{"formula": "LiAuS", "sg": "Fddd", "xc": "r²SCAN", "cell volume per atom [Å3/atom]": 19, "observed": "volume 18.69 Å³/atom (153 K, diffraction)"}
{"formula": "LiSnBi", "sg": "F-43m", "xc": "r²SCAN", "formation energy from the elements [eV atom⁻¹]": -0.2}
{"formula": "Mg2Tl", "sg": "P-62m", "xc": "isotropic Eliashberg theory in PBEsol", "isotropic Migdal–Eliashberg critical temperature [K]": 0.6}
{"formula": "HBO2", "sg": "#19", "xc": "HSE06", "calculated band gap Eg [eV]": 9.1}
{"formula": "RbN3", "sg": "C2/m", "xc": "HSE06", "calculated band gap Eg [eV]": 5.8}
{"formula": "half-Heusler LiCdP", "sg": "F-43m", "xc": "TASK", "calculated min. direct gap minus Eg (TASK mGGA) [eV]": 0.00}
{"formula": "CsCdP", "sg": "#63", "xc": "r2SCAN+rVV10", "density ρ [g/cc]": 4.22, "E_coh [eV atom⁻¹]": 2.23}
{"formula": "InSeBr", "sg": "#156", "xc": "r2SCAN+rVV10", "electron effective mass [m₀]": 0.21}
{"formula": "CaPdAg", "sg": "Pnma", "xc": "r²SCAN", "calculated band gap Eg [eV]": 0.0}
{"formula": "LiHf2Re", "sg": "#225", "xc": "PBEsol", "logarithmic average phonon frequency ω_log [meV]": 13.1, "clean-limit London penetration depth [nm]": 47, "intrinsic coherence length ξ0 [nm]": 755, "electron–phonon coupling constant times mean square phonon energy [meV²]": 151, "thermodynamic critical field Hc at 0 K [mT]": 7}
{"formula": "Co2AsTe2", "sg": "P63/mmc", "xc": "r2SCAN+rVV10", "cell volume per atom [Å3/atom]": 19}
{"formula": "SrCu4P3", "sg": "#123", "xc": "r²SCAN", "calculated band gap Eg [eV]": 0.0}
{"formula": "ZnGeSbP", "sg": "#33", "xc": "r2SCAN+rVV10", "hole effective mass in the heaviest direction [m₀]": 0.63, "vertical energy spacing from the valence band edge to the next band below [eV]": 0.02, "smallest splitting between the lowest and next conduction bands near the conduction band minimum [eV]": 0.14, "minimum energy spacing between the highest and second-highest valence bands near the band edge [eV]": 0.01, "absolute CBM offset between spin channels [eV]": 0.00, "depth of the highest opposite-spin valence state below the valence band maximum [eV]": 0.00}
{"formula": "LaRuSn", "sg": "#62", "xc": "r²SCAN", "calculated band gap Eg [eV]": 0.0}
{"formula": "Y4Ni2C5", "sg": "#25", "xc": "r²SCAN", "magnetization M [μB/atom]": 0.0}
{"formula": "AgMgInBr6", "sg": "#149", "xc": "optB86b-vdW", "density ρ [g/cc]": 4.74, "decomposition energy (negative if stable) [meV per atom]": 0}
{"formula": "SrRhAl4Si2", "sg": "#123", "xc": "r²SCAN", "cell volume per atom [Å3/atom]": 18}
{"formula": "ZrTcAs", "sg": "#189", "xc": "r²SCAN", "calculated band gap Eg [eV]": 0.0}
{"formula": "K2(BH4)Cl", "sg": "#115", "xc": "HSE06", "calculated band gap Eg [eV]": 7.1}
{"formula": "Heusler HoPd2Pb", "xc": "r2SCAN, harmonic", "lowest optical phonon frequency ω_opt(Γ) in r2SCAN (< 0 if imaginary) [cm-1]": 58, "ω_max(Γ) (r2SCAN, no LO-TO splitting) [cm-1]": 118, "r2SCAN frequency of the softest cell-doubling mode (imaginary shown as negative) [cm-1]": 21, "frequency of the leading phonon instability in r²SCAN (negative, 0 if no mode is unstable) [cm-1]": 0, "phonon cutoff frequency from r2SCAN [cm-1]": 131, "r²SCAN mean phonon frequency [cm-1]": 82}
{"formula": "LiBaScF6", "sg": "#216", "xc": "r²SCAN", "formation energy from the elements [eV atom⁻¹]": -4.0}
{"formula": "InSb2S4Cl", "sg": "#12", "xc": "a calculation of effective masses (r2SCAN on HSE06+D3's structure, without spin-orbit coupling)", "mh* along the lightest direction [m₀]": 0.68, "hole effective mass in the heaviest direction [m₀]": 5.33, "vertical energy spacing from the valence band edge to the next band below [eV]": 0.29, "smallest splitting between the lowest and next conduction bands near the conduction band minimum [eV]": 0.00, "minimum energy spacing between the highest and second-highest valence bands near the band edge [eV]": 0.08}
{"formula": "SnI2", "sg": "#62", "xc": "r2SCAN+rVV10", "magnetization M [μB/atom]": 0.0}
{"formula": "AlAsO4", "sg": "#65", "xc": "PBE", "formation energy from the elements [eV atom⁻¹]": -1.9, "observed": "AlAsO4 (P3121): formation enthalpy -1431.1 kJ/mol (298.15 K)"}